Computed values

We ran HSE12 on the (11-20) surface of PtNi2Si3 [R3m] (5.6 Å film) (remark: doubtful: it includes the strain energy of another functional's geometry) and found that its surface energy is 1.58 J/m2.
When In substituting for Sr in SrCu2O2 [I41/amd] (1 in 6) is calculated with HSE, the calculated widest gap near the Fermi level is 2.580 eV and the calculated gap between filled and empty levels is 0.000 eV. In the lab, undoped SrCu2O2 (tetragonal, I41/amd) shows an optical gap of 3.3 eV (direct, approximate).
We ran r²SCAN+rVV10 on a (110)-oriented Al$_{5}$NiPd$_{4}$ surface [P4/mmm, no. 123] (film thickness 6.3 Å) and found that its density of states within about 0.2 eV of the Fermi level is 0.401 states/eV per atom.
When a (10-10)-oriented Ag$_{3}$Al$_{6}$Zn surface [P-3m1, no. 164] (film thickness 7.6 Å) is calculated with GGA-PBEsol, the density of states within about 0.2 eV of the Fermi level is 0.259 states/eV per atom.
When BaCoO$_{3}$ [Cmcm, no. 63] is calculated with GGA-PBEsol (remark: doubtful), the volume is 14.4 Å³/atom. In experiments on BaCoO3 (P-6m2), the volume is 13.11 Å³/atom (diffraction).
When a (10-10)-oriented Ge$_{2}$In$_{3}$RuY$_{3}$ surface [P-62m, no. 189] (film thickness 12.5 Å) is calculated with LDA (remark: doubtful: it includes the strain energy of another functional's geometry), the surface energy is 1.29 J/m2.
When the (110) surface of Zr5RuCo4 [P4/mmm] (6.7 Å film) is calculated with r²SCAN+rVV10, the calculated band gap is 0.00 eV.
We ran optPBE-vdW on substitutional aluminum on the zinc site (AlZn) (next to 1 W, 5 Zn and 8 Zr) in WZn$_{3}$Zr$_{4}$ [P4/mmm, no. 123] (substituted fraction x = 1/12) and found that its density of states within about 0.4 eV of the Fermi level is 0.696 states/eV per atom.
When P substituting for S (site 3 of 5) in a sheet of Hf3Ti2S10 (1 in 20) is calculated with vdW-DF (remark: doubtful), the work function is 6.35 eV.
We ran HSE on N$_{4}$TaW$_{3}$ [Pmm2, no. 25] and found that its density of states within about 0.4 eV of the Fermi level is 0.361 states/eV per atom.
When Au substituting for Al in monoclinic AlNbO4 [C2/m] (1 in 6) is calculated with r²SCAN+rVV10, the calculated widest gap near the Fermi level is 2.019 eV and the calculated gap between filled and empty levels is 2.019 eV.
When a (100)-oriented SiTiW surface [Pnma, no. 62] (film thickness 10.0 Å) is calculated with HSE, the calculated band gap is 0.00 eV.